| crystal | space group | measured | method | remark | result |
|---|---|---|---|---|---|
| WO₂ | P4₂/mnm | - | r2SCAN+U | - | maximum local moment m_max 1.01 Bohr magnetons; saturation magnetisation μ_0M_s 0.67 T; Fermi-level spin polarization magnitude 100 %; E(lowest non-FM order) − E(FM) 19 meV per magnetic atom |
| K₂MgNiSi₂O₇ | P312 | - | r2SCAN+U | the magnetic order is undecided | maximum local moment m_max 1.73 Bohr magnetons; saturation magnetisation μ_0M_s 0.16 T; E(lowest non-FM order) − E(FM) 0.0 meV per magnetic atom |
| VSb₂I₂ | R3̄m | - | r2SCAN+rVV10 | the magnetic order is undecided | maximum local moment m_max 2.70 Bohr magnetons; saturation magnetisation μ_0M_s 0.21 T; E(lowest non-FM order) − E(FM) 1 meV per magnetic atom |
| Cu3Ta4O12 | C2/m | - | r²SCAN | - | maximum local moment m_max 0.30 Bohr magnetons; saturation magnetisation μ_0M_s 0.00 T; E(lowest non-FM order) − E(FM) -3 meV per magnetic atom |
| Sr8CuSn7O24 | P-1 | - | r2SCANh | - | maximum local moment m_max 0.58 Bohr magnetons; saturation magnetisation μ_0M_s 0.00 T; E(lowest non-FM order) − E(FM) -5 meV per magnetic atom |
| Ni₇Ga₁₆TeS₃₂ | C2/m | - | r2SCAN+rVV10 | - | maximum local moment m_max 1.40 Bohr magnetons; saturation magnetisation μ_0M_s 0.02 T; E(lowest non-FM order) − E(FM) -23.5 meV per magnetic atom |
| K₃MoO₅ | C2/c | - | r2SCAN+U | - | maximum local moment m_max 0.93 Bohr magnetons; saturation magnetisation μ_0M_s 0.07 T; E(lowest non-FM order) − E(FM) 1 meV per magnetic atom |
| Pb₂ZnNiO₆ | R3 | - | r2SCAN+U | - | maximum local moment m_max 1.70 Bohr magnetons; saturation magnetisation μ_0M_s 0.00 T; E(lowest non-FM order) − E(FM) -2 meV per magnetic atom |
| CoTi₂Ta₃O₁₂ | Cmmm | - | r²SCAN | - | maximum local moment m_max 2.47 Bohr magnetons; saturation magnetisation μ_0M_s 0.12 T; Fermi-level spin polarization magnitude 96 %; E(lowest non-FM order) − E(FM) 24 meV per magnetic atom |
| Li₂Ni₅H₃ | I4/mmm | - | r²SCAN | - | maximum local moment m_max 0.77 Bohr magnetons; saturation magnetisation μ_0M_s 0.00 T; Fermi-level spin polarization magnitude 0.00 %; E(lowest non-FM order) − E(FM) -5 meV per magnetic atom |
| Sc₅Ni₂Sb | I4/mcm | - | r²SCAN | the magnetic order is undecided | maximum local moment m_max 0.09 Bohr magnetons; saturation magnetisation μ_0M_s 0.03 T; Fermi-level spin polarization magnitude 19 % |
| trirutile MnSb₂O₆ | - | MnSb2O6 (P321): ordered moment = 4.12 μB (for Mn, 6 K, neutron powder diffraction); MnSb2O6 (trigonal chiral layered, P321): saturation moment per atom = 0.5444 μB (powder, in a saturating field, 2.4 K, pulsed-field magnetisation) | HSE | - | maximum local moment m_max 4.20 Bohr magnetons; saturation magnetisation μ_0M_s 0.00 T; E(lowest non-FM order) − E(FM) -5 meV per magnetic atom |